| formula | symmetry | system | lab value | functional | remark | result |
|---|---|---|---|---|---|---|
| Ti2InGa | P4/mmm | - | - | PBEsol+DMFT | - | maximum dynamically screened moment of a d shell in the paramagnetic state 0.276 μB; largest equal-time local magnetic moment of any d shell 1.653 μB; ratio of the quasiparticle effective mass to the band mass 1.306 |
| BaGaAlTe4 | P4/nbm | (100) surface, 16.8 Å film | - | HSE12 | - | calculated minimum direct energy gap 2.299 eV |
| Ti5Mo | P-1 | (110) surface, 10.5 Å film | - | DFT (LDA) | doubtful: it includes the strain energy of another functional's geometry | γ_surf 2.56 J/m² |
| Fe2Co3Ni2 | R3m | (11-20) surface, 4.9 Å film | - | DFT (r2SCAN) | - | ⟨dNN⟩ 2.352 Å; separation of the film's two opposite outermost atomic planes 3.942 Å; minimum distance between any two atoms 2.307 Å |
| CsVSe2 | C2/c | - | - | DFT-PBEsol | - | average DOS within approximately ±0.2 eV of the Fermi level 0.578 states/eV per atom; spin polarization near EF -50.87 %; max. atomic spin moment ms 0.383 μB |
| Si11C | P3m1 | - | - | DFT-PBEsol | - | average DOS within approximately ±0.4 eV of the Fermi level 0.086 states/eV per atom |
| ErTiGe | P4/nmm | - | saturation moment per atom = 2.767 μB (polycrystal, in a saturating field, 2 K, magnetisation isotherm up to 7 T) | HISS | - | total magnetic moment per atom 1.23 μB per atom |
| Y6SbTe3S2 | C2/m | neutral Y monovacancy (site 1 of 2), 36-atom cell | - | r²SCAN+SOC | - | average DOS within approximately ±0.4 eV of the Fermi level 0.381 states/eV per atom |
| CdZn3S2Se2 | Cm | In substituting for Cd, 1 in 4 | - | DFT (r2SCAN) | - | lattice constant a 13.37 Å; lattice parameter b 3.989 Å; c-axis length 6.923 Å; average of the 4 shortest interatomic distances from the doping site 2.639 Å; relative variation of the volume per atom 1.161 % |
| TiSn4Se10 | C2/m | sheet, 1 layer | - | DFT (r2SCAN) | - | IP 6.05 eV |
| LaAc | P4/mmm | - | - | DFT-PBEsol | - | average DOS within approximately ±0.4 eV of the Fermi level 1.579 states/eV per atom; shear modulus (VRH average) 20.76 GPa; VRH Young's modulus 49.78 GPa; Poisson's ratio (Hill) 0.199; longitudinal acoustic velocity (polycrystalline average) 2.619 km s⁻¹; transverse sound velocity vt of the polycrystalline aggregate 1.606 km s⁻¹ |
| SrMgAuAg | R3m | - | - | PET-OMAD-S (machine-learned potential) | - | bulk elastic modulus 41 GPa |
| (100)-oriented Mg2Cd3Te5 surface | C2 | 15.3 Å film | Cd0.6Mg0.4Te (alloy, F-43m): band gap = 2.35 eV (film, 5 K) | HSE03 | - | calculated bandgap energy 1.57 eV |
| RbMgBiCl6 | P312 | neutral Cl monovacancy, 27-atom cell | - | DFT (r2SCAN) | - | average displacement of first-nearest-neighbor atoms away from the defect site 0.104 Å; largest host-atom relaxation distance 0.513 Å |
| Y2RuAgC | P4/mmm | S substituting for C, 1 in 6 | - | DFT-PBEsol | - | average DOS within approximately ±0.4 eV of the Fermi level 0.436 states/eV per atom |
| V5Mn6Ga | C2/m | Ta substituting for vanadium (site 2 of 3), 1 in 10 | - | DFT (r2SCAN) | doubtful | average DOS within approximately ±0.4 eV of the Fermi level 0.560 states/eV per atom; spin polarization near EF 4.69 %; total magnetization of the cell 9.52 μB; max. atomic spin moment ms 2.886 μB |
| Mo8MgAl39 | C2 | - | - | r²SCAN+SOC | - | average DOS within approximately ±0.4 eV of the Fermi level 0.189 states/eV per atom |
| AuAg4In | Cmmm | (100) surface, 6.1 Å film | - | r²SCAN+SOC | - | work function φ 4.35 eV |
| Ge2Si | Cm | - | - | DFT (r2SCAN) | - | calculated maximum gap around the Fermi energy 0.448 eV; calculated energy of the lowest unoccupied state relative to the highest occupied state 0.448 eV |
| (100)-oriented BaMnFeAs2 surface | I-4m2 | 7.9 Å film | - | HSE03 | - | calculated bandgap energy 0.00 eV |
| IrPtGe2 | P21/m | (001) surface, 18.6 Å film | - | DFT (r2SCAN) | - | work function φ 4.61 eV |
| HfTiSe4 | P2/m | Ta substituting for Ti, 1 in 4 | - | rVV10 | - | energy of substitution 1.10 eV |
| BaCoSe2O8 | C2/m | - | - | PBEsol+SOC | - | total magnetic moment per atom 0.25 μB per atom |
| YRh2As2 | P4/nmm | - | - | DFT-PBEsol | - | formation energy from the elements -0.91 eV atom⁻¹ |